monoclinic GaInSSe (Cm) by PBE+D3(BJ) → electron band mass 0.23 m0
trigonal PtCs2C2 (P-3m1), -1.5% isotropic strain within the (10-10) plane by DFT (r2SCAN) (remark: doubtful) → direction-averaged hole mass mh (harmonic mean) 0.328 m0
hexagonal Pt6SiGe2 (P-6) by PET-OMat-S (machine-learned potential) → B0 179 GPa
orthorhombic Ti2CaS4 (Imma) by DFT (r2SCAN) → net magnetic moment μ 0.29 μB per atom
monoclinic SnSi7C8 (Pm) by PET-MAD-S 1.6 (machine-learned potential) → min. optical phonon freq. at Γ (imag. as negative) 125.3 cm⁻¹
orthorhombic FeSm3O6 (Cmc21) by PBE+U → unit cell dimension a 9.133 Å, b 11.45 Å, c-axis length 5.595 Å
tetragonal LiScO2 (lithium scandium oxide) (P41212) by rigid-ion Morse (force field) → G_VRH 17.31 GPa, Young's modulus (Voigt–Reuss–Hill average) 48.40 GPa, elastic stiffness c11 85.84 GPa, elastic stiffness c12 74.86 GPa, elastic stiffness c13 67.21 GPa, elastic stiffness c33 128.7 GPa
WMoP2I2 (P-6m2), at 2 GPa by PBE+D3(BJ) → volume change -2.352 %
rhombohedral Sn2ZnMgO6 (R3), +2% isotropic strain within the (11-20) plane by SevenNet-0 (machine-learned potential) → total energy per atom referenced to zero strain 6.169 meV atom⁻¹, mean in-plane stress (negative in compression) 4.038 GPa
hexagonal PtSrAs (P63/mmc), -2.4% [1-100] uniaxial strain by DFT (PBE) → mean transverse normal strain 0.894 %
beta-Ag2Te (P21/c), +1.5% shear strain between [010] and [100] by DFT (r2SCAN) → total energy per atom referenced to zero strain 0.284 meV atom⁻¹, shear stress σs 0.263 GPa
ZrGeO4 (Pmn21), +3% biaxial strain in the (100) plane by DFT (PBE) → direction-averaged hole mass mh (harmonic mean) 2.067 m0, total energy per atom referenced to zero strain 18.34 meV atom⁻¹, mean in-plane stress (negative in compression) 8.282 GPa
gamma-zirconium monohydride by DFT (PBE) → volume 13.1 A^3/atom; vs experiment: volume 13.01 Å³/atom (diffraction)
MgZn7O8 (R3m) by PET-OMAD-S (machine-learned potential) → volume 11.8 A^3/atom
hexagonal ScB3N4 (P-6m2) by DFT-LDA → DOS within ~0.2 eV of EF 0.265 states/eV per atom
orthorhombic Mn2SrP2O10 (Fddd) by PBE+U → enthalpy of formation -2.46 eV/atom
cubic Fe2AlSi (Fm-3m) by SevenNet-0 (machine-learned potential) → volume 11.0 A^3/atom
orthorhombic PdBa2O3 (Immm), -1.5% isotropic strain within the (001) plane by DFT (r2SCAN) → volume 17.1 A^3/atom; vs experiment: unstrained PdBa2O3 (Immm): volume 17.39 Å³/atom (diffraction)
trigonal MoVN2 (P-3m1), -1.5% isotropic strain within the (0001) plane by DFT-LDA → DOS within ~0.2 eV of EF 0.447 states/eV per atom, mean carrier speed at the Fermi energy 5.227 10⁵ m/s
BiCdSe2Cl, sheet by DFT (PBEsol) → VBM depth below vacuum 5.68 eV
tetragonal ZrSnO3 (P4mm) by rVV10 (remark: doubtful: it includes the strain energy of another functional's geometry) → enthalpy of formation -2.64 eV/atom
LuY2O4Cl (P4/mmm), at 3 GPa by DFT (PBE) → unit cell dimension a 3.833 Å, c-axis length 8.670 Å, crystallographic density Dx 5.896 g/cm3, ⟨dNN⟩ 2.319 Å
InSc2N3 (Immm) by DFT (PBE) (remark: without LO-TO splitting) → highest optical phonon frequency at Γ 532 cm⁻¹
B2 AuMg (Pm-3m), +1.2% uniaxial strain along [001] by DFT (PBE) → volume 18.1 A^3/atom; vs experiment: unstrained AuMg (Pm-3m): volume 17.31 Å³/atom (diffraction)